{"compound": "Ir₇RhNi₂ intermetallic", "space_group": "P3m1", "method": "HSE", "volume [Å³ per atom]": 13.4}
{"compound": "Na₅HF₄", "space_group": "C2/m", "system": "+0.5% (010) biaxial strain", "method": "PET-OMAD-S+D3(BJ) (machine-learned potential)", "volume [Å³ per atom]": 12.2}
{"compound": "CdCrO₆I", "space_group": "P-31c", "method": "PET-OMat-S (machine-learned potential)", "volume [Å³ per atom]": 12.7}
{"compound": "yttrium manganese copper antimonide (YMnCuSb₂)", "space_group": "I-4m2", "method": "SevenNet-0 (machine-learned potential)", "remark": "not the ground state", "volume [Å³ per atom]": 21.4}
{"compound": "full-Heusler GaCo₂V", "method": "GGA-PBEsol", "volume [Å³ per atom]": 11.5, "lab value": "volume = 12.08 Å³/atom (diffraction)"}
{"compound": "Zr4N4BrClI2", "space_group": "Aem2", "method": "HSE06+D3", "volume [Å³ per atom]": 23.4}
{"compound": "Nb₇Cu intermetallic", "space_group": "I4/mmm", "method": "GGA-PBEsol", "volume [Å³ per atom]": 16.9}
{"compound": "Ta2FeIr2NiZn2", "space_group": "P-4m2", "method": "PET-OMat-S (machine-learned potential)", "volume [Å³ per atom]": 14.2}
{"compound": "Ba2In2O5", "space_group": "P21/c", "method": "GGA-PBEsol", "volume [Å³ per atom]": 22.6, "lab value": "Ba2In2O5 (Ima2): volume = 16.97 Å³/atom (diffraction)"}
{"compound": "C₅H₆N₂O₅", "space_group": "P-1", "method": "rVV10", "volume [Å³ per atom]": 9.1, "lab value": "volume = 9.51 Å³/atom (298 K, diffraction)"}
{"compound": "Ru3Al2Co7", "space_group": "P3m1", "method": "GGA-PBEsol", "volume [Å³ per atom]": 11.6}
{"compound": "BaNi₂Ga₅ intermetallic", "space_group": "Immm", "method": "GGA-PBEsol", "volume [Å³ per atom]": 17.8}